{"compound": "Tl6WO6", "space_group": "R-3, rhombohedral", "method": "DFT-PBE", "hole effective mass (harmonic mean over directions) [m_0]": 0.623}
{"compound": "ordered W0.5Mo0.5Se2", "space_group": "P-6m2, hexagonal", "method": "GW (G0W0 from PBE)", "calculated direct band gap [eV]": 1.865, "measured": "W0.5Mo0.5Se2 (alloy, P63/mmc): smallest direct gap = 1.6 eV (80 K, reflectance)"}
{"compound": "ScSbSe3", "system": "sheet", "method": "DFT-r2SCAN", "remark": "doubtful", "electron affinity [eV]": 3.84}
{"compound": "rutile WO2", "space_group": "P42/mnm, tetragonal", "system": "under biaxial strain of -2.4% in the (001) plane", "method": "DFT (LDA)", "atomic volume [Å^3/atom]": 10.5, "measured": "unstrained WO2 (P21/c): volume = 11.09 Å³/atom (diffraction)"}
{"compound": "Pb3TiZr2O9", "space_group": "Cmmm", "method": "LAK", "remark": "doubtful: it includes the strain energy of another functional's geometry", "formation enthalpy [eV per atom]": -2.74}
{"compound": "B2 NiZn", "method": "DFT (LDA)", "N(E) within ~0.2 eV of E_F [states/eV per atom]": 0.554, "average v_F [10⁵ m/s]": 4.732}
{"compound": "MoVS2Se2", "space_group": "P-6m2, hexagonal", "method": "PBE+D3(BJ)", "magnetic moment per atom [Bohr magnetons per atom]": 0.11}
{"compound": "Ge2AsScO5", "space_group": "P3m1, trigonal", "system": "at the lattice parameters of Ge2SbScO5", "method": "rev-vdW-DF2", "N(E) within ~0.2 eV of E_F [states/eV per atom]": 0.288}
{"compound": "Cs2RbI3", "space_group": "I4/mmm", "method": "r²SCAN+D3(BJ)", "remark": "doubtful: it includes the strain energy of another functional's geometry", "formation enthalpy [eV per atom]": -1.96}
{"compound": "V2AlO4", "space_group": "I41/amd", "system": "-0.5% biaxial strain in the (001) plane", "method": "DFT-PBE", "lattice constant a [Å]": 5.818, "cell parameter along the c axis [Å]": 8.359, "ρ [g/cm³]": 4.527, "average nearest-neighbor distance [Å]": 1.864, "smallest first-neighbour distance of oxygen [Å]": 1.785, "largest O–ligand distance in the first coordination shell [Å]": 1.785}
{"compound": "Sc2InAlGaN5", "space_group": "Cm, monoclinic", "system": "under biaxial strain of +3% in the (001) plane", "method": "DFT-HSE06", "calculated direct band gap [eV]": 2.941}
{"compound": "CeLaCo2Si2", "space_group": "P4mm, tetragonal", "system": "(001) plane strained biaxially by +1%, remaining dimensions unchanged", "method": "DFT-PBEsol", "magnetic moment per atom [Bohr magnetons per atom]": 0.24}
{"compound": "NaAg", "space_group": "Fd-3m, cubic", "method": "SevenNet-l3i5 (machine-learned potential)", "atomic volume [Å^3/atom]": 22.0}
{"compound": "TiCoCuNi", "space_group": "P4mm, tetragonal", "method": "PET-OMat-S (machine-learned potential)", "lowest q = 0 optical phonon frequency ν_opt (minus sign if imaginary) [1/cm]": 156.2}
{"compound": "ScBi2TiO6", "space_group": "R3, rhombohedral", "method": "r²SCAN+rVV10", "N(E) within ~0.2 eV of E_F [states/eV per atom]": 0.212}
{"compound": "CaBaHfZrO6", "space_group": "Pm, monoclinic", "system": "+3% [100] uniaxial strain", "method": "DFT-r2SCAN", "strain-induced change in total energy [meV per atom]": 6.482, "σ (uniaxial, tension positive) [GPa]": 5.058}